We ran r2SCAN+rVV10 on chalcopyrite ZnSiSb2 and found that its r2SCAN-BTE phonon thermal conductivity at 300 K, maximised over all directions is 21.71 W/(m·K).
Experiment gives BiCu3S3 (P212121) a band gap of 1.2 eV (wittichenite). When BiCu3S3 (space group P212121) is calculated with r2SCAN, the calculated energy band gap is 1.00 eV.
When orthorhombic CdGeAsP (space group I212121) is calculated with r2SCAN, the calculated density is 5.07 g cm⁻³, the E_hull (compound itself excluded from the hull) is 6 meV per atom and the cohesive energy per atom is 2.96 eV atom⁻¹.
When Sr3FeTiO7 (space group I4mm) is calculated with r2SCAN+U (remark: the magnetic order is undecided), the maximum local moment m_max is 3.49 μ_B, the μ_0M_s is 0.31 T, the magnitude of the spin polarization at the Fermi level is 100 % and the energy advantage of parallel spin alignment over the best alternative arrangement is 0.0 meV per magnetic atom.
We ran AMSET without the carriers' screening of phonons (r2SCAN's bands fitted to HSE06's, with spin-orbit coupling) on SnSi2Te6 (space group C2/c) (temperature: 300, bands: hse06, carriers: holes, doping: 19) and found that its S (AMSET, p = 10¹⁹ cm⁻³, T = 300 K) is 192 μV/K, its p-type PF_max (AMSET, 300 K) is 4.0 μW/(cm K²), its AMSET best-axis power factor S²σ at optimal hole doping at 300 K is 5.8 μW/(cm K²), its ratio of the maximum p-type power factor along the best axis to the worst-axis power factor at the same carrier concentration (AMSET, 300 K) is 2.0 and its p-type zT_max at 300 K for an assumed κ_lat is 0.11.
We ran r2SCAN on trigonal CaCd2As2 (calcium cadmium arsenide) (space group P-3m1) and found that its κL along a at 300 K (BTE, r2SCAN) is 2.54 W/(m·K), its b-axis κl at T = 300 K obtained by solving the BTE with the r²SCAN functional is 2.54 W/(m·K), its c-axis lattice thermal conductivity at 300 K from the Boltzmann transport equation with r2SCAN is 2.09 W/(m·K), its Λ50 at 300 K (phonon BTE, r2SCAN) is 39.2 nm, its average lattice thermal conductivity κL at 300 K without isotope scattering (Boltzmann transport equation, r2SCAN) is 2.40 W/(m·K) and its τ_4ph⁻¹/τ_tot⁻¹ for heat-carrying modes (r2SCAN-BTE, T = 300 K) is 7.9 %.
When tetragonal ordered CuGa0.5Al0.5Te2 (space group I-4) is calculated with r2SCAN, the cell volume per atom is 27.4 Å³ per atom.
We ran r2SCAN, of the electrons alone, at long wavelengths on pyrochlore Bi2Sn2O7 (space group Fd-3m) and found that its linear birefringence is 0.000 and its n is 2.321.
We ran r2SCAN+U on Ti2VO5 (space group C2/c) and found that its Debye-averaged speed of sound is 4.92 km/s, its highest acoustic velocity v_max over all propagation directions is 8.82 km/s, its slowest speed of sound in any crystal direction is 3.90 km/s, its Zac (polycrystalline) is 36.5 MRayl and its Cahill–Watson–Pohl κL,min at T = 300 K is 1.44 W/(m·K).
We ran r2SCAN on orthorhombic Sm4SnS2 (samarium tin sulfide) (space group Cmcm) and found that its bulk modulus B is 75 GPa.
When orthorhombic Li-Co-Ga compound LiCo3Ga4 (space group Pmmm) is calculated with r2SCAN+DMFT at 600 K with a fixed double counting, paramagnetic, with an assumed rate for phonons (remark: with mostly assumed scattering), the DMFT-calculated specific electrical resistance at 600 K is 57.5 μΩ·cm and the thermopower S (DMFT, PM phase, 600 K) is -7 μV/K.
Experiment gives InAs (F-43m) a volume of 27.79 Å³/atom (diffraction). When InAs (indium arsenide) is calculated with HSEsol, the cell volume per atom is 27.6 Å³ per atom.